When orthorhombic ScNbSi$_{4}$ (F222) is calculated with PBEsol, the cell length a is 4.910 Å, the length of lattice vector b is 8.402 Å, the cell length c is 8.752 Å, the density is 4.603 g/cm^3 and the mean nearest-neighbor separation is 2.589 Å.
When rhombohedral Ni$_{2}$PBr (R3m) is calculated with SevenNet-l3i5 (machine-learned potential) (remark: doubtful: it relaxed to a cell whose proportions differ from the given one's by over 8%), the elastic stiffness c11 is 59.28 GPa, the elastic stiffness c12 is 130.3 GPa, the elastic stiffness c13 is 74.03 GPa, the elastic stiffness c33 is 100.2 GPa and the elastic stiffness c44 is -94.04 GPa.
We ran PBE0@PBE on orthorhombic Ga$_{4}$Al$_{2}$P$_{5}$As (Pmm2) (-1% uniaxial deformation along [010]) and found that its computed E$_{gap}$ is 2.7 eV.
We ran PBE on tetragonal Li$_{2}$ZnSnSe$_{4}$ (I$\bar{4}$) and found that its direction-averaged hole mass m$_{h}$ (harmonic mean) is 0.431 m_e.
We ran HSE06@PBE on monoclinic Mg$_{2}$Cd$_{2}$Te$_{3}$Se (C2) ((001) plane strained biaxially by -1.5%) and found that its computed E$_{gap}$ is 2.2 eV.
When monoclinic MnV$_{2}$SnO$_{6}$ (P2$_{1}$/m) is calculated with PBE+U, the E$_{f}$ is -2.2 eV per atom.
We ran PBE on Fe8Pt4Sn4Si (I4/m) and found that its atomic volume is 15 Å^3/atom.
In experiments on TiYO3 (Pnma) at ambient pressure, the ordered moment is 0.753 μB (for Ti, 2 K, neutron powder diffraction). We ran r2SCAN on TiYO3 (P3m1) (at 10 GPa) and found that its density of states within about 0.2 eV of the Fermi energy is 0.326 states/eV per atom, its spin polarization around the Fermi energy is 100 % and its largest local spin magnetic moment μ$_{spin}$ is 0.912 μ_B.
We ran SevenNet-l3i5+D3(BJ) (machine-learned potential) on rhombohedral Ga$_{2}$CS (R3m) and found that its Hill shear modulus is 47.06 GPa, its modulus of elasticity (Hill average) is 123.1 GPa, its elastic stiffness c11 is 211.0 GPa, its elastic stiffness c12 is 89.99 GPa, its elastic stiffness c13 is 40.58 GPa and its elastic stiffness c33 is 204.6 GPa.
We ran PBE on rhombohedral ZrVSi$_{2}$ (R$\bar{3}$m) and found that its density is 4.908 g/cm^3, its mean nearest-neighbor separation is 2.519 Å, its cell length a is 3.800 Å, its cell length c is 16.10 Å and its mean V-site bond distance (CN = 6) is 2.459 Å.
We ran r2SCAN on cubic LiIn$_{2}$Sn (Fm$\bar{3}$m) and found that its E$_{f}$ is 0.0 eV per atom.
We ran LDA on rhombohedral MgZnO$_{2}$ (R$\bar{3}$m) and found that its atomic volume is 9 Å^3/atom.
In the lab, Cu (Fm-3m) shows a C44 of 75.4 GPa (at room temperature, by averaging published measurements, on single crystals), a Poisson's ratio of 0.36 (commercially pure), a longitudinal speed of sound of 4760 m/s, or 4.76 km/s (298 K, annealed), a transverse speed of sound of 2.27 km/s (approximate) and a Debye temperature of 310 K (fcc, approximate, temperature dependent). We ran PBE on cubic Cu (Fm$\bar{3}$m) and found that its elastic stiffness c44 is 76.68 GPa, its Poisson's ratio ν$_{H}$ in the Hill approximation is 0.340, its polycrystalline longitudinal sound velocity is 4.830 km s⁻¹, its aggregate shear-wave velocity V$_{S}$ is 2.380 km s⁻¹ and its θ$_{D}$ from elastic constants is 346.7 K.
We ran r2SCAN on monoclinic ZrHf$_{3}$O$_{8}$ (Cm) and found that its computed E$_{gap}$ is 5.2 eV.
We ran PBEsol on rhombohedral HfSiC$_{2}$ (R3m) and found that its lowest optical phonon frequency at Γ (imaginary shown as negative) is 124.8 cm⁻¹.
We ran PW91 on oP10-FeB$_{4}$ and found that its density of states within about 0.2 eV of the Fermi energy is 0.313 states/eV per atom.